Relaxed structures from a DFT study of ZnTe (F-43m) with Li on 3.12% of the Zn sites (5.6×10²⁰ cm⁻³); periodic array of neutral dopants, at the undoped r2SCAN+rVV10 lattice

They can include metastable forms, forms that only their symmetry keeps from distorting, and reference structures, such as a clean host or a free molecule. Many lattices were held, and may come from another functional.

A doped cell (1 Li, 32 Te and 31 Zn atoms), relaxed in r2SCAN on the undoped crystal's lattice:
64
Lattice="12.1628 0 0 0 12.1628 0 0 0 12.1628" pbc="T T T"
Zn 3.027 3.029 0.034
Zn 6.078 6.076 0.007
Zn 12.159 6.082 0.004
Zn 9.133 9.133 0.036
Li -0.001 12.161 0.001
Zn 6.085 12.16 0.006
Te 1.529 1.528 1.533
Te 7.612 1.518 1.521
Te 10.641 4.55 1.519
Te 4.564 4.564 1.527
Te 1.517 7.61 1.521
Te 7.593 7.593 1.523
Te 4.552 10.643 1.522
Te 10.633 10.632 1.533
Zn 3.031 0.032 3.033
Zn 0.028 3.029 3.031
Zn 6.085 3.03 3.037
Zn 3.029 6.083 3.038
Zn 9.127 6.075 3.034
Zn 6.079 9.129 3.035
Zn 12.131 9.131 3.034
Zn 9.133 12.131 3.033
Te 4.569 1.52 4.572
Te 10.644 1.517 4.557
Te 1.518 4.566 4.571
Te 7.6 4.56 4.562
Te 4.558 7.602 4.56
Te 10.639 7.592 4.569
Te 1.517 10.645 4.554
Te 7.595 10.639 4.571
Zn 3.031 3.032 6.087
Zn 9.123 3.029 6.078
Zn 6.075 6.08 6.085
Zn 12.155 6.076 6.086
Zn 3.031 9.128 6.076
Zn 9.13 9.126 6.089
Zn -0.001 12.16 6.089
Zn 6.078 12.155 6.087
Te 1.519 1.518 7.614
Te 7.591 1.518 7.596
Te 4.556 4.557 7.606
Te 10.635 4.564 7.598
Te 1.521 7.591 7.594
Te 7.601 7.601 7.605
Te 4.565 10.635 7.599
Te 10.644 10.64 7.615
Zn 9.132 0.029 9.133
Zn 6.075 3.03 9.131
Zn 12.131 3.031 9.135
Zn 3.031 6.078 9.133
Zn 9.127 6.085 9.132
Zn 0.035 9.127 9.136
Zn 6.086 9.126 9.134
Zn 3.032 12.132 9.135
Te 4.552 1.517 10.649
Te 10.632 1.529 10.633
Te 1.516 4.553 10.647
Te 7.591 4.567 10.642
Te 4.568 7.592 10.645
Te 10.642 7.61 10.646
Te 1.531 10.63 10.633
Te 7.611 10.643 10.646
Zn 9.13 3.029 12.129
Zn 3.03 9.131 12.134
